| Formula | Space group | System | Functional | Remark | Result | expt. |
|---|---|---|---|---|---|---|
| CoPbF4 | No. 12 | - | r²SCAN | doubtful: two programs disagree under PBEsol | lattice constant a 5.788 Å; β of the conventional cell 100.5 ° | - |
| Mg2SrBa3Si4O14 | No. 8 | - | HSE06 | - | lattice constant a 11.50 Å; lattice constant b 11.61 Å; lattice constant c 5.353 Å; density 4.111 g/cm³; mean distance to the nearest neighbour 1.820 Å; β of the conventional cell 90.47 ° | - |
| L12 Pd3Fe | No. 221 | - | r²SCAN | - | lattice constant a 3.860 Å; density 10.83 g/cm³; mean distance to the nearest neighbour 2.729 Å; shortest distance from Pd to its first shell of neighbours 2.729 Å; longest distance from Pd to its first shell of neighbours 2.729 Å | a = 3.854 Å (AuCu3 type, 298 K, ordered, long-time annealed, before hydrogen uptake, X-ray powder diffraction) |
| ZrPbO3 | No. 87 | at a pressure of 5 GPa | r²SCAN | - | lattice constant a 12.49 Å; lattice constant c 3.969 Å; density 7.434 g/cm³; mean distance to the nearest neighbour 2.022 Å; mean distance from the Zr site to its 6 nearest neighbours 2.128 Å | ZrPbO3 (Pbam) at ambient pressure: density 8.3 g/cm³ |
| MgY2Ni4Si3 | P-4m2 | +1% biaxial strain in the (110) plane | r²SCAN | - | lattice constant a 3.991 Å; lattice constant c 9.747 Å; density 5.577 g/cm³; mean distance to the nearest neighbour 2.464 Å; shortest distance from Mg to its first shell of neighbours 2.437 Å; longest distance from Mg to its first shell of neighbours 2.437 Å | - |
| SnCu2Te3 | No. 8 | Imm2 ordered phase | r²SCAN | - | lattice constant a 7.483 Å; lattice constant b 12.99 Å; lattice constant c 4.362 Å; density 6.060 g/cm³; mean distance to the nearest neighbour 2.609 Å | SnCu2Te3 (cubic, F-43m): density 6.29 g/cm³ (X-ray density, X-ray diffraction) |
| LiBa4Ta3O12 | Im-3m | - | HSE06 | - | lattice constant a 8.205 Å; density 7.763 g/cm³; mean distance to the nearest neighbour 2.162 Å | - |
| GaTi4C3 MAX phase | - | (0001) biaxial strain, ε = +2% | r²SCAN | - | lattice constant a 3.145 Å; lattice constant c 22.97 Å; density 5.017 g/cm³; mean distance to the nearest neighbour 2.213 Å; shortest distance from Ga to its first shell of neighbours 2.831 Å; longest distance from Ga to its first shell of neighbours 3.145 Å | unstrained GaTi4C3 (P63/mmc): a = 3.069, c = 23.44 Å (single crystal, single-crystal X-ray diffraction) |